Simulation summary

With r²SCAN, we obtain for monoclinic TlWCl6 (thallium tungsten chloride) (Cm, monoclinic) a mass density of 4.17 g cm⁻³ and an E_coh per atom of 3.35 eV atom⁻¹.
Calculations on FrAtBr (I4/mmm) with r²SCAN yield a mass density of 5.23 g cm⁻³ and a ΔE vs. competing phases of 3 meV atom⁻¹.
With GGA-PBE, we obtain for Fe2NiPtN (P4/mmm) a formation energy from the elements of -0.14 eV atom⁻¹.
With PET-OMAD, anharmonic (SCPH), static frequency at 300 K, on a structure that the potential relaxed and DFT didn't, we obtain for tetragonal MgZn3Te4 (magnesium zinc telluride) (I-42m, tetragonal) (temperature: 300) a static SCPH frequency of the lowest zone-center optical mode at 300 K using an MLIP of 49 cm⁻¹.
Calculations on cubic K2TcCl6 (potassium technetium chloride) (Fm-3m, cubic) with HSE yield a calculated band gap Eg of 3.04 eV.
With HSE, we obtain for orthorhombic Rb2Ag2SiTe4 (Ibam, orthorhombic) a calculated band gap Eg of 1.74 eV.
Calculations on monoclinic Y2CoGe2 (yttrium cobalt germanide) (C2/m, monoclinic) with r²SCAN yield a magnetic moment of 0.10 μB per atom.
Calculations on monoclinic SrSO4 (P21/m, monoclinic) with GGA-PBE yield a magnetic moment of 0.00 μB per atom.
Calculations on tetragonal GaPO4 (I-4, tetragonal) with r2SCAN0 yield a calculated band gap Eg of 8.12 eV. As measured, GaPO4 (P3121) has a band gap of 7.1 eV.
With r2SCAN+rVV10, we obtain for trigonal Hf2BCl2 (P-3m1, trigonal) a mean atomic volume of 18.6 A^3/atom.
Calculations on orthorhombic MnO (manganese oxide) (Cmc21, orthorhombic) with HSE yield a calculated smallest direct gap of 1.94 eV and a mass density of 4.49 g cm⁻³. As measured, MnO (Fm-3m) has a density of 5.43 g/cm³ (293 K).
Calculations on trigonal Cs3AcV2O8 (cesium actinium vanadium oxide) (P-3m1, trigonal) with DD-r2SCANH with spin-orbit coupling yield a calculated band gap Eg of 6.68 eV.
With r2SCAN+rVV10, we obtain for orthorhombic BaZrSe3 (barium zirconium selenide) (Fddd, orthorhombic) a calculated band gap Eg of 1.78 eV.
Calculations on tetragonal Pd5CdSe (palladium cadmium selenide) (P4/mmm, tetragonal) with r²SCAN yield a mean atomic volume of 16.4 A^3/atom.
Calculations on tetragonal Tl2MgSnTe4 (thallium magnesium tin telluride) (I-42m, tetragonal) (start: r²SCAN) with GW (G₀W₀@r2SCAN) yield a calculated band gap Eg of 1.31 eV.
With r²SCAN, we obtain for trigonal NaGd2IrS2 (sodium gadolinium iridium sulfide) (P-3m1, trigonal) a mean atomic volume of 23.1 A^3/atom.
With r²SCAN, we obtain for rhombohedral Pt3CuB (platinum copper boride) (R-3c, rhombohedral) a calculated band gap Eg of 0.00 eV.
With r²SCAN, we obtain for trigonal PaPtSi (protactinium platinum silicide) (P3m1, trigonal) a formation energy from the elements of -1.06 eV atom⁻¹.
Calculations on orthorhombic intermetallic EuMgPb (Pnma, orthorhombic) with r²SCAN yield a mean atomic volume of 29.1 A^3/atom.
Calculations on perovskite-type RbTaO3 with r2SCANh yield a calculated smallest direct gap of 3.78 eV, a calculated electronic band gap Eg with SOC included of 3.17 eV, a mass density of 8.02 g cm⁻³ and a ΔE vs. competing phases of 28 meV atom⁻¹.
With r2SCAN+rVV10, we obtain for monoclinic CsRbO (cesium rubidium oxide) (P21/c, monoclinic) a magnetic moment of 0.00 μB per atom.
Calculations on Tl2TeS3 (Pnma) with r2SCAN+rVV10 yield a magnetic moment of 0.00 μB per atom.
With r²SCAN, we obtain for YPtSn (F-43m) a formation energy from the elements of -1.13 eV atom⁻¹.
Calculations on hexagonal Th2ZrS6 (thorium zirconium sulfide) (P-62m, hexagonal) with HSE yield a calculated smallest direct gap of 0.70 eV.